When SnMg$_{6}$SiNF (No. 216) is calculated with HSE, the compression modulus is 70 GPa.
We ran rev-vdW-DF2 on ReMoS$_{2}$Te$_{2}$ (No. 187) and found that its electronic density of states near the Fermi level (within about 0.2 eV) is 0.332 states/eV per atom.
We ran SevenNet-0 (machine-learned potential) on ScBaB$_{2}$O$_{6}$ (No. 148) (uniaxial [1$\bar{1}$00] strain of +2%, laterally clamped) and found that its strain energy is 2.354 meV per atom and its axial stress under uniaxial loading (tensile positive) is 2.746 GPa.
When AlGa$_{4}$InP$_{6}$ (No. 25) (uniaxial [001] strain of +3%, laterally clamped) is calculated with HSE, the average nearest-neighbor distance is 2.408 angstrom, the shortest bond length from P to its first coordination sphere is 2.389 angstrom and the maximum first-shell P–neighbour separation r$_{max}$ is 2.542 angstrom.
We ran GGA-PBEsol on Mn$_{2}$CaO$_{5}$ (No. 59) (in the CaV$_{2}$O$_{5}$ lattice) and found that its electronic density of states near the Fermi level (within about 0.4 eV) is 0.242 states/eV per atom, its spin polarisation of the electronic states near the Fermi level is 62.17 % and its maximum spin magnetic moment on a single atom is 2.531 μB.
When MgCd3Te4 (R3m) is calculated with r²SCAN, the electron band mass is 0.12 m_e.
We ran GGA-PBEsol on Sr2TiRuO6 (Fm-3m) and found that its lowest optical phonon frequency at Γ (imaginary shown as negative) is -74.43 cm^-1.
We ran r²SCAN on perovskite potassium nickel trifluoride and found that its formation enthalpy is -2.7 eV atom⁻¹.
We ran LDA on AlMg$_{2}$ (No. 62) (remark: doubtful: it includes the strain energy of another functional's geometry) and found that its energy relative to the C2/c phase is 12.50 meV per atom.
When PbCaTe$_{2}$ (No. 123) is calculated with PET-MAD-S 1.6 (machine-learned potential) (remark: without LO-TO splitting), the ω$_{max}$(Γ) is 146 cm^-1.
Experimentally, KBr (Fm-3m) has a volume of 35.69 Å³/atom (diffraction). We ran GGA-PBEsol on rock-salt KBr (Fm-3m) and found that its volume per atom is 35 Å3/atom.
In the lab, Co2MnSi (Fm-3m) shows a formation enthalpy of -169.6 kJ/mol, or -0.4394 eV/atom (powder, 298 K, high-temperature direct synthesis calorimetry). We ran LDA on Heusler Co$_{2}$MnSi (No. 225) and found that its formation enthalpy is -0.4 eV atom⁻¹.
We ran GGA-PBEsol on Co$_{5}$B$_{2}$ (No. 65) and found that its Hill shear modulus is 109.7 GPa, its Young's modulus (Voigt–Reuss–Hill average) is 288.3 GPa, its Poisson's ratio (Hill) is 0.315, its v$_{L}$ (polycrystal) is 6.896 km s⁻¹, its polycrystalline shear wave velocity is 3.586 km s⁻¹ and its Debye temperature derived from elastic moduli is 578.7 K.
We ran GGA-PBEsol on CoRh$_{4}$Ta$_{5}$ (No. 123) and found that its formation enthalpy is -0.4 eV atom⁻¹.
When iron(III) antimonate (No. 109) (ferromagnetically ordered) is calculated with SCAN, the maximum spin magnetic moment on a single atom is 2.814 μB.
When NaIBr2 (R-3m) is calculated with GGA-PBEsol, the volume per atom is 37 Å3/atom.
We ran SCAN+rVV10 on lanthanum copper oxysulfide (No. 129) (in the LaCuOSe lattice) and found that its electron band mass is 0.35 m_e.
We ran Hartree-Fock on CuLi$_{2}$SbS$_{4}$ (No. 7) (under biaxial strain of +2% in the (001) plane, other dimensions fixed) and found that its median photon energy of the optical transitions is 14.12 eV.
We ran rVV10 on ordered Ta$_{0.5}$Nb$_{0.5}$S$_{2}$ (No. 164) and found that its volume per atom is 20 Å3/atom.
We ran evGW@r2SCAN on AlGaBAs$_{3}$ (No. 8) and found that its computed minimum direct band gap is 1.893 eV.
When Sn$_{2}$PbMgSe$_{4}$ (No. 10) (applied [100]–[010] shear of +3.6%) is calculated with SG4, the strain energy is 2.879 meV per atom and the shear stress τ is 1.019 GPa.
We ran LMBJ on lead scandium niobate (No. 12) and found that its electron band mass is 0.98 m_e.
We ran HSE06+D3 on IAtCl$_{2}$ (No. 2) (pressure: 0.5 GPa) and found that its volume per atom is 36 Å3/atom.
When Al$_{2}$Ga$_{4}$InSb$_{7}$ (No. 160) (biaxially strained by -3% in the (0001) plane) is calculated with PET-OMAD-S (machine-learned potential), the strain energy is 17.48 meV per atom and the average in-plane normal stress (+ tensile, − compressive) is -3.293 GPa.
We ran PET-OMat-S (machine-learned potential) on CoPd$_{6}$Fe (No. 123) and found that its lowest optical phonon frequency at Γ (imaginary shown as negative) is 93.67 cm^-1.
When CdPbTe$_{2}$ (No. 156) is calculated with HSE06@PBE, the computed electronic band gap is 1.2 eV.
We ran PET-OMAD-S (machine-learned potential) on Al$_{4}$Cu$_{2}$Nb$_{3}$ (No. 12) and found that its lowest optical phonon frequency at Γ (imaginary shown as negative) is 46.23 cm^-1.
We ran GGA-PBEsol on ordered Ga$_{2}$CS$_{0.5}$Te$_{0.25}$Se$_{0.25}$ (No. 44) and found that its volume per atom is 14 Å3/atom.
We ran HSE06+D3(BJ) on CBrN (No. 107) (remark: doubtful) and found that its m$_{h}$* (harmonic average over directions) is 1.524 m_e.
When Ga8TeSe4S3 (P3m1) (at 4 GPa) is calculated with HSE06+D3, the change in cell volume is -10.41 %.
We ran PET-OMat-S (machine-learned potential) on Sn$_{2}$Ti$_{3}$Zr$_{3}$Si (No. 189) and found that its single-crystal elastic constant C44 is 83.38 GPa, its Poisson's ratio (Hill) is 0.260, its v$_{L}$ (polycrystal) is 5.600 km s⁻¹, its polycrystalline shear wave velocity is 3.191 km s⁻¹ and its Debye temperature derived from elastic moduli is 388.9 K.
We ran r²SCAN on La$_{2}$AsSe (No. 69) and found that its electronic density of states near the Fermi level (within about 0.4 eV) is 0.419 states/eV per atom and its ΔE relative to the Pmmn configuration is -2.027 meV per atom.